First-principles data

ScCuSi (P6₃/mmc, hexagonal), (0001) biaxial strain, ε = +0.8% by DFT (PBEsol) (remark: without LO-TO splitting) -> highest phonon wavenumber at q = 0 (without LO–TO splitting) 354 cm^-1
AgCu₂Sn (Ama2, orthorhombic) by MS-B86bl -> electronic DOS in a window of about ±0.2 eV centered on the Fermi energy 0.262 states/eV per atom
Sn3GeO8 (P-4m2) by GW (G0W0@r2SCAN) -> computed band gap E_g 3.09 eV
PtCu₂Al (P4/mmm, tetragonal) by optB88-vdW (remark: doubtful: it includes the strain energy of another functional's geometry) -> enthalpy of formation -0.45 eV atom⁻¹
MgZn2SSe2 (Cmc21) by PET-OMat-S+D3(BJ) (machine-learned potential) -> enthalpy of formation -0.92 eV atom⁻¹
CaVNiSb2 (F222) by PET-OMat-S (machine-learned potential) -> volume 22.0 Å^3/atom
CaAgZnSi₂ (I4̄m2, tetragonal) by DFT (r2SCAN) -> enthalpy of formation -0.34 eV atom⁻¹
Ni₂CuZn₄ (I4/mmm, tetragonal) by DFT (PBEsol) -> bulk elastic modulus 134 GPa
K4H3F (I4/mmm) by WC -> volume 20.7 Å^3/atom
Ta₂AuZn (Cmm2, orthorhombic) by rSCAN -> volume 16.8 Å^3/atom
Mg₃CdS₄ (P4̄3m, cubic), -0.75% uniaxial deformation along [001] by DFT (PBEsol) -> lowest q = 0 optical phonon frequency ν_opt (minus sign if imaginary) 78.36 cm^-1, average lattice thermal conductivity at 300 K 10.25 W m-1 K-1, κ_L (⊥ c, 300 K) 10.27 W m-1 K-1, c-axis phonon thermal conductivity κ_ph at T = 300 K 10.21 W m-1 K-1, lattice thermal conductivity (κ_xx + κ_yy + κ_zz)/3 at 300 K with one isotope per element 10.54 W m-1 K-1
TiB (Pnma) by DFT (LDA) -> electronic DOS in a window of about ±0.2 eV centered on the Fermi energy 0.507 states/eV per atom
SrPdSb (P6̄m2, hexagonal), +2% uniaxial deformation along [11̄00] by DFT (LDA) -> electronic DOS in a window of about ±0.2 eV centered on the Fermi energy 0.507 states/eV per atom, Fermi velocity averaged over the Fermi surface 5.784 10⁵ m/s, total energy per atom referenced to zero strain 3.105 meV per atom, uniaxial stress σ (positive in tension) 1.864 GPa
Ba3Y (P-6m2) by DFT (r2SCAN) -> enthalpy of formation 0.21 eV atom⁻¹
In₃BAs₄ (Pmm2, orthorhombic) by MACE-MPA-0 (machine-learned potential) -> volume 25.4 Å^3/atom
Al₂BN₂P (Imm2, orthorhombic) by DFT (PBEsol) (remark: doubtful) -> average ε_∞ 6.917, average lattice thermal conductivity at 300 K 105.7 W m-1 K-1, lattice thermal conductivity (κ_xx + κ_yy + κ_zz)/3 at 300 K with one isotope per element 106.8 W m-1 K-1, orientationally averaged refractive index in the long-wavelength limit 2.630
Ba₂SrW₂O₉ (R3̄m, rhombohedral) by SCAN0 -> computed direct gap E_g,dir 5.146 eV
Cd2HgZnTe4 (P3m1) by DFT (r2SCAN) -> orientationally averaged effective hole mass (harmonic average) 0.159 mₑ
LaYPt₂ (Amm2, orthorhombic), (001) biaxial strain, ε = +0.8% by MACE-MPA-0 (machine-learned potential) -> total energy per atom referenced to zero strain 1.079 meV per atom, avg. in-plane stress (+ = tension) 0.889 GPa
Pb₄ZnCuO₆ (C2/m, monoclinic) by AM05 (remark: doubtful: the run may have ended in a false, metastable or unconverged electronic or spin state) -> net spin moment 0.00 μ_B/atom
Cu2CdSiSe4 (Pmn21), +2% uniaxial strain along [100] by hybrid DFT (HSE06) -> a 8.205 Å, b-axis length 6.804 Å, cell parameter along the c axis 6.571 Å, mass per unit volume 5.283 g/cm³, mean nearest-neighbour distance 2.374 Å, minimum first-shell distance around Si 2.290 Å
Li₄SrBi₂ (R3̄m, rhombohedral) by DFT (PBEsol) -> orientationally averaged effective hole mass (harmonic average) 0.170 mₑ, isotropic shear modulus μ (Hill approximation) 23.68 GPa, polycrystalline Young's modulus (Hill) 55.75 GPa, elastic constant C11 71.11 GPa, elastic constant C12 11.77 GPa
Cd₄ZnSe₅ (I4̄m2, tetragonal) by revTPSS -> volume 27.6 Å^3/atom
α-PbO, -1.5% uniaxial deformation along [001] by rev-vdW-DF2 (remark: doubtful: the pseudopotential, basis or grid may have caused an error) -> total energy per atom referenced to zero strain 0.459 meV per atom, uniaxial stress σ (positive in tension) -0.248 GPa
WNiGa (P6̄2m, hexagonal) by MS-B86bl -> electronic DOS in a window of about ±0.2 eV centered on the Fermi energy 1.031 states/eV per atom
PtSe₂Br₆ (P1̄, triclinic) by rev-vdW-DF2 -> bulk elastic modulus 13 GPa
MgCd4ZnS6 (P3m1) by DFT (r2SCAN) -> conduction-band effective mass 0.19 mₑ
RbO2Cl (C2/c) by DFT (PBEsol) -> lowest q = 0 optical phonon frequency ν_opt (minus sign if imaginary) 19.88 cm^-1, average ε_∞ 2.266, orientationally averaged refractive index in the long-wavelength limit 1.505
3R-WSe₂ (R3m, rhombohedral) by GFN1-xTB (tight binding) (remark: doubtful: it relaxed to a cell whose proportions differ from the given one's by over 8%) -> volume 18.7 Å^3/atom; vs measured: WSe2 (P63/mmc): volume = 20.15 Å³/atom (diffraction)
Li₂NaAuO (P4/mmm, tetragonal) by SOGGA11 -> enthalpy of formation -0.76 eV atom⁻¹
Sc₂NbAlC (P4/mmm, tetragonal) by MS1 -> enthalpy of formation -0.45 eV atom⁻¹
M-type LuTaO₄, (001) biaxial strain, ε = -1.6% by DFT (r2SCAN) -> static ε_r 18.2; vs measured: unstrained LuTaO4 (M'-type fergusonite, P2/a, P2/c): static permittivity = 16.2 (ceramic, 300 K, infrared reflectivity fit)